CsHgN3O6 (R3): calculated and measured properties

### Lattice constant a
| source | value | notes |
|---|---|---|
| experiment | 7.83 Å | powder X-ray diffraction |
| HSE06 | 7.923 Å | calculated |